DFT results

* Hf$_{2}$TaW$_{3}$(11$\bar{2}$0) surface (R$\bar{3}$m, No. 166): r2SCAN E$_{surf}$ 3.06 J/m^2
* Zr5Cd4SnB8 (R3m): PBEsol crystal density 7.36 g/cm3, energy above the lowest-energy combination of other phases 35 meV per atom, D(E$_{F}$) 0.21 per eV per atom
* Pt$_{6}$SnTe (I4mm, No. 107): r2SCAN volume 17.5 Å^3/atom
* Na$_{2}$ZnSe$_{2}$ (Ibam, No. 72): HSE06 calculated minimum direct band gap 2.81 eV, crystal density 3.73 g/cm3, energy above the lowest-energy combination of other phases 6 meV per atom; vs experimental value: band gap = 2.9 eV (powder, diffuse reflectance)
* KSc$_{24}$Te$_{27}$ (P$\bar{6}$2m, No. 189): r2SCAN+rVV10, for its lowest face E$_{surf}$ 0.20 J/m^2, work function 2.57 eV
* Cs$_{7}$LiPt$_{4}$Br$_{8}$Cl$_{16}$ (Cmm2, No. 35): HSEsol volume 31.0 Å^3/atom
* CsMg$_{4}$Sb$_{2}$O$_{6}$F$_{7}$ (P312, No. 149): a hybrid's calculation of manganese's light (HSE06 ΔSCF on r2SCAN+U's structure, scaled to measurement) luminescence energy of divalent manganese 2.03 eV
* Sc$_{16}$Pt$_{7}$Ge$_{8}$ (P1, No. 1), species: N2 O2: r2SCAN energy released on N$_{2}$ uptake 6.75 eV per molecule, N$_{2}$ uptake by weight in the first reaction step 0.8 %, energy released on O$_{2}$ uptake 11.69 eV per molecule, O$_{2}$ uptake by weight in the first reaction step 0.9 %